HSEsol run on RbAuI₃ (C2/m) finished: V/N = 40.3 Å³/atom; vs experiment: volume 40.85 Å³/atom (295 K, diffraction)
r²SCAN+rVV10 run on CaSeO₄·2H₂O (C2/c) finished: magnetic moment = 0.00 Bohr magnetons per atom